At the PET-OMat-S (machine-learned potential) level, Al₄PAs₂Sb in No. 25 shows a Hill shear modulus of 37.93 GPa, a VRH Young's modulus of 95.21 GPa, a Voigt-Reuss-Hill Poisson ratio ν_VRH of 0.255, a HV (empirical estimate) of 5.727 GPa, an isotropic aggregate VP of 5.737 km/s and a speed of sound (shear waves, polycrystal) of 3.289 km/s.
At the DFT-PBEsol level, SnSiO₄ in No. 65 shows a Hill shear modulus of 128.6 GPa and a VRH Young's modulus of 327.5 GPa.
At the DFT-r2SCAN level, GaPO4 in I-4 shows a Hill shear modulus of 19.92 GPa, a VRH Young's modulus of 47.65 GPa, a C11 of 59.50 GPa, a C12 of -9.95 GPa and a C13 of 22.73 GPa.
At the DFT-PBE level, LaLuF₆ in No. 10 shows a Hill shear modulus of 29.40 GPa, a VRH Young's modulus of 77.00 GPa, a Voigt-Reuss-Hill Poisson ratio ν_VRH of 0.310, an isotropic aggregate VP of 4.439 km/s and a speed of sound (shear waves, polycrystal) of 2.331 km/s.
At the PET-OMat-S (machine-learned potential) level, Co₂NiGaN in No. 123 shows a Hill shear modulus of 66.60 GPa, a VRH Young's modulus of 179.4 GPa, a C11 of 345.7 GPa, a C12 of 113.6 GPa, a C13 of 128.0 GPa and a C33 of 329.4 GPa.
At the DFT-PBEsol level, SrPbTi₂O₆ in No. 25 shows a Hill shear modulus of 74.65 GPa and a VRH Young's modulus of 187.4 GPa.
At the MACE-MPA-0 (machine-learned potential) level, InBNP in No. 156 shows a Hill shear modulus of 38.68 GPa, a VRH Young's modulus of 99.29 GPa, a C11 of 125.3 GPa, a C12 of 36.44 GPa, a C13 of 47.41 GPa and a C33 of 191.1 GPa.
At the MACE-MPA-0+D3(BJ) (machine-learned potential) level, 1T-SnS₂ shows a Hill shear modulus of 25.99 GPa, a VRH Young's modulus of 64.70 GPa, a C11 of 141.6 GPa, a C12 of 47.93 GPa, a C13 of 12.91 GPa and a C33 of 38.41 GPa. In the lab, it shows a C33 of 39 GPa (2H (also labelled 1T), trigonal berndtite, single crystal, 295 K, rho*v_L^2 from time-domain Brillouin scattering velocity).
At the MACE-MPA-0 (machine-learned potential) level, Ir₂Cu₃Al₃ in No. 187 shows a Hill shear modulus of 42.57 GPa, a VRH Young's modulus of 117.0 GPa, a C11 of 238.3 GPa, a C12 of 165.3 GPa, a C13 of 77.23 GPa and a C33 of 278.4 GPa.
At the DFT (LDA) level, wurtzite ZnSe in P63mc shows a Hill shear modulus of 25.00 GPa, a VRH Young's modulus of 67.85 GPa, a C11 of 112.4 GPa, a C12 of 66.89 GPa and a C13 of 53.84 GPa. Experiment gives ZnSe (F-43m) a shear modulus of 29.1 GPa and a Young's modulus of 70 GPa.
At the MACE-MPA-0 (machine-learned potential) level, WHfO4 in P2/c (remark: doubtful: it relaxed to a cell whose proportions differ from the given one's by over 8%) shows a Hill shear modulus of 69.13 GPa, a VRH Young's modulus of 182.9 GPa, a Voigt-Reuss-Hill Poisson ratio ν_VRH of 0.323, an isotropic aggregate VP of 5.289 km/s, a speed of sound (shear waves, polycrystal) of 2.703 km/s and an elastic Debye temperature θD of 388.8 K.
At the DFT-PBEsol level, In₄PAsSb₂ in No. 156 shows a Hill shear modulus of 21.92 GPa, a VRH Young's modulus of 57.31 GPa, a C11 of 79.80 GPa, a C12 of 38.39 GPa, a C13 of 28.03 GPa and a C33 of 98.20 GPa.
At the PET-OMAD-S (machine-learned potential) level, Mo3AlC2 in P63/mmc shows a Hill shear modulus of 102.7 GPa, a VRH Young's modulus of 265.3 GPa, a C11 of 316.8 GPa, a C12 of 136.5 GPa, a C13 of 168.4 GPa and a C33 of 332.7 GPa.
At the DFT (LDA) level, CuAu-ordered Ga2PAs in P-4m2 shows a Hill shear modulus of 48.67 GPa, a VRH Young's modulus of 122.4 GPa, a C11 of 157.9 GPa, a C12 of 32.93 GPa and a C13 of 61.37 GPa.
At the PET-MAD-S 1.6 (machine-learned potential) level, ScTiN₂ in No. 59 shows a Hill shear modulus of 169.3 GPa, a VRH Young's modulus of 410.4 GPa, a Voigt-Reuss-Hill Poisson ratio ν_VRH of 0.212, an isotropic aggregate VP of 9.784 km/s, a speed of sound (shear waves, polycrystal) of 5.913 km/s and an elastic Debye temperature θD of 892.7 K.
According to SevenNet-l3i5 (machine-learned potential), Zn5SSe2Te2 in R3m has a Hill shear modulus of 19.00 GPa, a VRH Young's modulus of 50.83 GPa, a C11 of 81.92 GPa, a C12 of 40.28 GPa, a C13 of 33.28 GPa and a C33 of 93.22 GPa.